Simulation summary

Within RPBE+D3, SnMgP (#129) is found to have an enthalpy of formation of -0.33 eV atom⁻¹.
MoTaC2 (R3m) was studied in r2SCAN+SOC, where its enthalpy of formation equals 0.08 eV atom⁻¹.
wurtzite beryllium monoxide was studied in DFT (PBE), where its enthalpy of formation equals -2.70 eV atom⁻¹. When it is measured, the formation enthalpy is -609.4 kJ/mol, or -3.158 eV/atom (bromellite, 298.15 K).
Within DFT (PBEsol), B3N2Sb (#119) is found to have an enthalpy of formation of -0.04 eV atom⁻¹.
L12 Pd3Sc (#221) was studied in DFT (r2SCAN), where its enthalpy of formation equals -0.88 eV atom⁻¹.
Within DFT (PBE), SnAuPd (#139) is found to have an enthalpy of formation of -0.30 eV atom⁻¹.
Within DFT (r2SCAN), IrS2 (iridium disulphide) (#136) is found to have an enthalpy of formation of -0.30 eV atom⁻¹. When IrS2 (Pnma) is measured, the formation enthalpy is -33 kcal/mol (298 K).
YCsTe2 (#166) was studied in DFT (PBEsol), where its enthalpy of formation equals -1.40 eV atom⁻¹.
CuMo3 (#221) was studied in PET-OMat-S (machine-learned potential), where its enthalpy of formation equals 0.19 eV atom⁻¹.
CuRuW2 (#139) was studied in DFT (PBEsol), where its enthalpy of formation equals 0.23 eV atom⁻¹.
Within PET-OMat-S+D3(BJ) (machine-learned potential), BAl2P2As (#119) is found to have an enthalpy of formation of -0.23 eV atom⁻¹.
SiRuGe (#129) was studied in DFT (PBEsol), where its enthalpy of formation equals -0.35 eV atom⁻¹.
TiZrC (#160) was studied in SCAN (remark: doubtful: it includes the strain energy of another functional's geometry), where its enthalpy of formation equals -0.72 eV atom⁻¹.
Co2RuMo (#123) was studied in DFT (r2SCAN), where its enthalpy of formation equals 0.13 eV atom⁻¹.
LaZn (Pm-3m) was studied in PET-OMAD-S (machine-learned potential), where its enthalpy of formation equals -0.35 eV atom⁻¹. When it is measured, the formation enthalpy is -59.99 kJ/mol (powder, 298 K, solution calorimetry in liquid tin).
Within DFT (PBEsol), Ag2CuAl (P3m1) is found to have an enthalpy of formation of -0.02 eV atom⁻¹.
Within DFT (r2SCAN), BiK2Cs (#225) is found to have an enthalpy of formation of -0.53 eV atom⁻¹.
Within PET-OMAD-S (machine-learned potential), PbSc3S4 (#221) is found to have an enthalpy of formation of -1.44 eV atom⁻¹.
Within DFT (PBEsol), ordered Sc0.5In0.5N (#160) is found to have an enthalpy of formation of -0.88 eV atom⁻¹.
Al2InAs3 (#156) was studied in DFT (PBE), where its enthalpy of formation equals -0.38 eV atom⁻¹.
ordered Ge0.75Sn0.25 (#115) was studied in DFT (r2SCAN), where its enthalpy of formation equals 0.05 eV atom⁻¹.
WC-type tantalum monoarsenide was studied in rev-vdW-DF2, where its enthalpy of formation equals -0.54 eV atom⁻¹.
GaCu2Ta (#225) was studied in DFT (LDA), where its enthalpy of formation equals 0.07 eV atom⁻¹.
Within PW91, rock-salt tantalum(IV) carbide is found to have an enthalpy of formation of -0.66 eV atom⁻¹. As measured, TaC (Fm-3m) has a formation enthalpy of -144 kJ/mol.